First-principles data

DFT-HSE06 predicts that a (100)-oriented surface of Ga₂CuPdCa (I4̄m2, No. 119) (film 6.4 angstroms in thickness) has a calculated electronic band gap of 0.00 eV.

DFT-HSE06 gives In₂Au₄MgCa (R3̄m, No. 166) a calculated electronic band gap of 0.00 eV.

HSEsol gives a (010)-oriented surface of InAgMg₂S₄ (Cm, No. 8) (film 6.1 angstroms in thickness) a calculated electronic band gap of 2.04 eV.

r2SCAN+D4 predicts that a (100)-oriented surface of In₅P₂As₃ (I4̄m2, No. 119) (film 4.2 angstroms in thickness) has a calculated electronic band gap of 1.87 eV. In the lab, In5P2As3 (alloy, F-43m) shows a band gap of 0.79 eV (film, 77 K, photoluminescence).

DFT-HSE06 predicts that a (110)-oriented surface of D03 WTa₃ (film 9.2 angstroms in thickness) has a calculated electronic band gap of 0.00 eV.

DFT-HSE06 gives a (001)-oriented surface of CuCo₄Se₈ (F4̄3m, No. 216) (film 14.6 angstroms in thickness) a calculated electronic band gap of 0.00 eV.

HISS+SOC gives a (100)-oriented surface of MgRb₂HF₃ (Immm, No. 71) (film 6.1 angstroms in thickness) a calculated electronic band gap of 4.99 eV.

DFT-PBEsol predicts that Hg₄Mg₄RbCsAs₆ (Fmmm, No. 69) has a calculated electronic band gap of 0.00 eV.